Calculated properties

Task: estimate the DFT-LDA result for a neutral Na vacancy (site 2 of 2) in NaO [P-62m] (36-atom cell) (remark: doubtful: the moment doesn't fit the electron count, so bands are partly filled on this k-mesh).
Answer: net spin moment of the cell 0.884 μB and largest spin moment on one atom 0.072 μB

Q: What does PET-OMAD-S (machine-learned potential) give for the IrInBi (1 1 0) surface [F-43m] (t_film = 4.6 Å)?
A: The surface energy is 0.79 J/m².

Q: What does HSE06@PBE give for an ultrathin sheet of ordered W0.5Mo0.5S2 [Cm] (layer number N = 1)?
A: The calculated band gap is 2.29 eV.
Experimentally, W0.5Mo0.5S2 (alloy, P63/mmc) has an optical gap of 1.87 eV (1 layer, reflectance contrast at room temperature).

Task: estimate the HSE06@PBE result for a neutral sulfur-site vacancy (site 3 of 3) in a sheet of ordered WSe0.25S1.75 (36 atoms per supercell).
Answer: calculated widest gap near the Fermi level 1.975 eV and calculated gap between filled and empty levels 1.975 eV

Q: What does DFT (PBEsol) give for the (100) surface of alpha-CdSO4 [Pmn21] (9.8 Å film)?
A: The ionization energy is 7.65 eV.

Q: What does HSE06 hybrid DFT give for Hf3SSe5 [P3m1]?
A: The calculated widest gap near the Fermi level is 1.129 eV and the calculated gap between filled and empty levels is 1.129 eV.

Q: What does r2SCAN meta-GGA give for antimony incorporated on the selenium sublattice in defect chalcopyrite HgGa2Se4 (1 of 20 replaced)?
A: The substitution energy is 1.85 eV.

Task: estimate the r2SCAN meta-GGA result for arsenic incorporated on the sulfur sublattice in rock-salt MgS [Fm-3m] (3.7% As-doped).
Answer: net spin moment of the cell 1 μB and largest spin moment on one atom 0.323 μB